First-principles data

NaMgPSO3·9H2O (space group P21) was studied in r²SCAN+rVV10 shifted to the HSE06 gap, where its refractive index at long wavelengths equals 1.54, its electronic permittivity equals 2.37, its refractive index at 589 nm equals 1.55, its birefringence at long wavelengths equals 0.030, its birefringence at 589 nm equals 0.032 and its Abbe number equals 55.
Within r²SCAN shifted to the HSE06 gap, Ba2CaPuO6 (space group C2/m) is found to have a refractive index at long wavelengths of 2.01, an electronic permittivity of 4.04, a refractive index at 589 nm of 2.06, a birefringence at long wavelengths of 0.026, a birefringence at 589 nm of 0.034 and an onset of direct absorption at 1 per μm of 2.88 eV.
Within r²SCAN+rVV10 shifted to the HSE06 gap, C16H12N2O5Zn (space group P21) is found to have a refractive index at long wavelengths of 1.84, an electronic permittivity of 3.40, a refractive index at 589 nm of 1.92, a birefringence at long wavelengths of 0.378, a birefringence at 589 nm of 0.462 and a Abbe number of 14.
Ac2(CN2)Se2 (space group C2/m) was studied in r²SCAN shifted to the HSE06 gap, where its refractive index at long wavelengths equals 2.26, its electronic permittivity equals 5.09, its refractive index at 589 nm equals 2.35, its birefringence at long wavelengths equals 0.292, its birefringence at 589 nm equals 0.326 and its Abbe number equals 18.
Within r²SCAN+rVV10 shifted to the HSE06 gap, BaAgTeCl (space group P4/nmm) is found to have a refractive index at long wavelengths of 2.47, an electronic permittivity of 6.08, a refractive index at 589 nm of 2.68, a birefringence at long wavelengths of 0.143, a birefringence at 589 nm of 0.217 and an onset of direct absorption at 1 per μm of 2.79 eV.
Within r²SCAN shifted to the HSE06 gap, Zn3OF4 (space group Cc) is found to have a refractive index at long wavelengths of 1.62, an electronic permittivity of 2.64, a refractive index at 589 nm of 1.64, a birefringence at long wavelengths of 0.038, a birefringence at 589 nm of 0.038 and a Abbe number of 43.
Within r²SCAN shifted to the HSE06 gap, Ge3N4 (space group I-43d) is found to have a refractive index at long wavelengths of 2.19, an electronic permittivity of 4.80, a refractive index at 589 nm of 2.25, a Abbe number of 29, an onset of direct absorption at 1 per μm of 3.49 eV and a calculated onset above band gap of 0.07 eV. In experiments on Ge3N4 (Fd-3m), the refractive index is 2.4 (Brillouin scattering combined with laser ultrasonics).
Within r²SCAN+rVV10 shifted to the HSE06 gap, Ag14Mg2Te9 (space group P-1) is found to have a refractive index at long wavelengths of 3.34, an electronic permittivity of 11.1, a refractive index at 589 nm of 3.77, a birefringence at long wavelengths of 0.202, a birefringence at 589 nm of 0.673 and an onset of direct absorption at 1 per μm of 0.70 eV.
Ca4P2Se (space group Fd-3m) was studied in r²SCAN+rVV10 shifted to the HSE06 gap, where its refractive index at long wavelengths equals 2.28, its electronic permittivity equals 5.20, its refractive index at 589 nm equals 2.50, its onset of direct absorption at 1 per μm equals 2.95 eV, its calculated onset above band gap equals 0.95 eV and its onset of direct absorption at 10 per μm equals 3.09 eV.
Within r²SCAN+rVV10 shifted to the HSE06 gap, Rb2AgMgCl5 (space group Cmc21) is found to have a refractive index at long wavelengths of 1.68, an electronic permittivity of 2.84, a refractive index at 589 nm of 1.71, a birefringence at long wavelengths of 0.011, a birefringence at 589 nm of 0.012 and a Abbe number of 45.
Cs3SnF7 (space group P4/mbm) was studied in r²SCAN shifted to the HSE06 gap, where its refractive index at long wavelengths equals 1.49, its electronic permittivity equals 2.21, its refractive index at 589 nm equals 1.50, its birefringence at long wavelengths equals 0.004, its birefringence at 589 nm equals 0.004 and its Abbe number equals 83.
Within r²SCAN+U shifted to the HSE06 gap, CrSiO3 (space group C2/c) is found to have a refractive index at long wavelengths of 1.74, an electronic permittivity of 3.01, a refractive index at 589 nm of 1.76, a birefringence at long wavelengths of 0.054, a birefringence at 589 nm of 0.054 and an onset of direct absorption at 1 per μm of 2.73 eV.